When WMo2O6 (space group Pbcn, No. 60) is calculated with r2SCAN+U, the modulus of elasticity in shear is 80 GPa and the Young's modulus is 213 GPa.
When LiScSn3O8 (space group P63mc, No. 186) is calculated with DFT-HSE06, the net spin moment is 0.0 μB/atom.
In the lab, LaGaO3 (Pnma) shows a volume of 11.78 Å³/atom (diffraction). When orthorhombic LaGaO3 (space group Pnma) is calculated with first-order quasi-harmonic phonons in HSE06 (with r2SCAN's k-mesh correction), the HSE06 volume at room temperature including vibrational effects is 11.92 Å^3/atom and the absolute ratio of negative- to positive-Grüneisen mode contributions to thermal expansion at room temperature (HSE06) is 0.00 %.
When Be2GaF7 (space group R-3) is calculated with DFT-r2SCAN, the mass per unit volume is 2.85 g/cm³, the formation energy with respect to competing phases is 9 meV atom⁻¹ and the cohesive energy is 4.91 eV/atom.
When Sr2La4Bi3O4Te (space group P4/mmm, No. 123) is calculated with DFT-r2SCAN, the mass per unit volume is 6.84 g/cm³, the formation energy with respect to competing phases is 50 meV atom⁻¹, the cohesive energy is 5.32 eV/atom and the density of states at the Fermi level is 0.18 per eV per atom.
As measured, FeNbO4 (phase not stated) has an optical gap of 2.05 eV (indirect, photoelectrolysis quantum efficiency). As measured, FeNbO4 (alloy, Pbcn) has a band gap of 2.08 eV (photoelectrochemical spectral response). When FeNbO4 (space group C2/m, No. 12) is calculated with r2SCAN+U, the calculated minimum direct energy gap is 2.83 eV and the calculated Eg^SOC is 2.71 eV.
When the IrGaSi6(10-11) surface (space group R-3, No. 148) is calculated with DFT-r2SCAN, the surface energy γ is 1.3 J/m².
We ran r2SCAN+U on Ti2O2Te (space group I4/mmm, No. 139) and found that its cell volume per atom is 15 Å^3/atom.
We ran DFT-HSE06 on CuInP4 (space group F222, No. 22) and found that its calculated minimum direct energy gap is 1.68 eV.
We ran DFT-r2SCAN on Sr2Ga (space group Pnma, No. 62) and found that its net spin moment is 0.0 μB/atom.
We ran r2SCAN+rVV10 on RuPtIn2 (space group Fm-3m, No. 225) and found that its cell volume per atom is 17 Å^3/atom.
We ran anisotropic Eliashberg theory in r2SCAN on La6MgIn (space group Fm-3m, No. 225) (spin-orbit: if heavy) and found that its anisotropic Eliashberg Tc with the r2SCAN functional (incl. SOC correction, if any) is 8.6 K.